First-principles data

Ba2La2Cu2Se3S3 (P-1, no. 2), 2 + 2 superlattice by PET-MAD-S 1.6 (machine-learned potential) -> formation enthalpy -1.93 eV per atom
Ti2Ni2SiGe (Pmc21, no. 26), 4 + 4 superlattice by DFT-r2SCAN -> mean atomic volume 13.3 Å3/atom
HfFeIr2Co2Al2 (P-4m2) by DFT-PBEsol -> electronic DOS in a window of about ±0.4 eV centered on the Fermi energy 0.721 states/eV per atom, spin polarisation in the vicinity of the Fermi level -37.68 %, maximum spin magnetic moment on a single atom 2.926 Bohr magnetons
K4Sn2Ge2As2SbP (Cm, no. 8), 1 + 1 superlattice by SevenNet-l3i5 (machine-learned potential) -> θ_D from the mean sound velocity 173.2 K
CoIrPt2Cu2 (C2/m), 1 + 1 superlattice by PBEsol+DMFT -> largest long-lived d-shell local moment in the paramagnetic state 1.534 Bohr magnetons, maximum short-time (τ = 0) d-shell moment 1.844 Bohr magnetons, quasi-particle mass in units of the bare band mass 2.655
CrN (Pnma) by DFT-PBEsol -> mean atomic volume 7.9 Å3/atom; vs observed: CrN (Fm-3m): volume 8.92 Å³/atom (diffraction)
Nb3Rh (Pm-3n, no. 223) by DFT-r2SCAN -> length of lattice vector a 5.148 Å, mass per unit volume 9.291 g cm⁻³, mean NN distance 2.650 Å, mean bond length at the Rh site for 12-fold coordination 2.878 Å; vs observed: a = 5.115 Å (A15)
GeSSe (C2/m, no. 12) by r²SCAN+D3(BJ) -> formation enthalpy -0.35 eV per atom
NbIr3 (P63/mmc, no. 194) by PBEsol+DMFT -> largest long-lived d-shell local moment in the paramagnetic state 0.000 Bohr magnetons, maximum short-time (τ = 0) d-shell moment 1.701 Bohr magnetons, quasi-particle mass in units of the bare band mass 1.009
Pt2Cu3Au3 (P2/m), 1 + 1 superlattice by PET-OMAD-S (machine-learned potential) -> VRH shear modulus G 52.16 GPa, VRH Young's modulus 142.9 GPa, Poisson's ratio (Hill) 0.370, longitudinal sound velocity v_l (polycrystalline) 3.871 km/s, polycrystalline transverse sound velocity 1.759 km/s, θ_D from the mean sound velocity 242.5 K
Nb2Ta2AlGa (P-3m1, no. 164), 2 + 2 superlattice by TASK -> electronic DOS in a window of about ±0.4 eV centered on the Fermi energy 0.617 states/eV per atom
Lu6Al2CO (P4/mmm, no. 123), 1 + 1 superlattice by SevenNet-l3i5 (machine-learned potential) -> mean atomic volume 20.6 Å3/atom